Within LDA, intermetallic CuBi (space group R-3, no. 148) is found to have a volume of 22.0 Å³/atom.
Within r2SCAN, intermetallic TiZnSn$_{6}$ (space group Aea2, no. 41) is found to have a volume of 24.8 Å³/atom.
Within r2SCAN+rVV10, ZnMnSe$_{2}$ (zinc manganese selenide) (space group Pmn2$_{1}$, no. 31) is found to have a volume of 23.5 Å³/atom.
ordered PrMn$_{2}$Ge$_{0.25}$Si$_{0.75}$C (space group P4mm, no. 99) was studied in r2SCAN, where its volume equals 17.5 Å³/atom.
intermetallic SrIn$_{2}$ (space group P6$_{3}$/mmc, no. 194) was studied in r2SCAN, where its volume equals 29.8 Å³/atom.
Within r2SCAN+rVV10, Lu$_{2}$SnO$_{4}$ (lutetium tin oxide) (space group Pmmn, no. 59) is found to have a volume of 15.1 Å³/atom.
Ba2Mg3O5 (space group Pmmn) was studied in r2SCAN+rVV10, where its volume equals 13.8 Å³/atom.
BaZrNbSe$_{5}$ (barium zirconium niobium selenide) (space group P1, no. 1) was studied in r2SCAN, where its volume equals 27.6 Å³/atom.
MnGeSi$_{2}$N$_{5}$ (space group P2$_{1}$/c, no. 14) was studied in r2SCAN, where its volume equals 11.2 Å³/atom.
Zr2OSe3 (space group P21/m) was studied in r2SCAN+rVV10, where its volume equals 21.8 Å³/atom.
Within r2SCAN+U+rVV10, Co$_{2}$B$_{6}$O$_{12}$F$_{3}$N (space group P1, no. 1) is found to have a volume of 9.9 Å³/atom.
Within r2SCAN, Be$_{6}$MgC$_{2}$N$_{2}$ (space group I4/mmm, no. 139) is found to have a volume of 7.3 Å³/atom.
Within r2SCAN, MgSe (magnesium selenide) (space group P4/nmm, no. 129) is found to have a volume of 24.9 Å³/atom.
Within r2SCAN, ScAl$_{2}$N$_{3}$ (scandium aluminum nitride) (space group I4cm, no. 108) is found to have a volume of 11.4 Å³/atom.
Within r2SCAN, Mn$_{2}$CoIrSi$_{2}$ (manganese cobalt iridium silicide) (space group Pmn2$_{1}$, no. 31) is found to have a volume of 13.2 Å³/atom.
Within r2SCAN+rVV10, Bi2SiTe5 (space group P-1) is found to have a volume of 34.9 Å³/atom.
In experiments on SrCaSn (Pnma), the volume is 35.12 Å³/atom (diffraction). intermetallic SrCaSn (space group Pnma, no. 62) was studied in r2SCAN, where its volume equals 35.0 Å³/atom.
Heusler SnTiRu$_{2}$ (space group Fm-3m, no. 225) was studied in r2SCAN, where its volume equals 15.3 Å³/atom.
Within PBEsol, NbMn$_{2}$AlC$_{2}$ (niobium manganese aluminum carbide) (space group P6$_{3}$/mmc, no. 194) is found to have a volume of 11.1 Å³/atom.
RbTiCdAs2 (space group Pmmn) was studied in r2SCAN, where its volume equals 27.5 Å³/atom.
Within r2SCAN, ZnHfO$_{3}$ (zinc hafnium oxide) (space group P2$_{1}$, no. 4) is found to have a volume of 11.7 Å³/atom.
SrZnAl2S5 (space group P21/c) was studied in r2SCAN, where its volume equals 24.1 Å³/atom.
Experiment gives KNH2 (P21/m) a volume of 13.86 Å³/atom (diffraction). KNH2 (space group P21/m) was studied in SCAN, where its volume equals 12.9 Å³/atom.
Sc6Ir2B (space group Immm) was studied in r2SCAN, where its volume equals 18.8 Å³/atom.